Formula  Space group  Functional  Volume [Å^3/atom]  experiment
NaCr2O3  P-3m1  r2SCAN meta-GGA  10.3  -
tetragonal CoTaO₄  I4₁md  r2SCAN meta-GGA  10.2  -
orthorhombic KAuTe  Pmma  r²SCAN+rVV10  32.8  KAuTe (P63/mmc): volume 30.36 Å³/atom (diffraction)
tetragonal CaFe₂B₂  I4/mmm  r2SCAN meta-GGA  13.1  -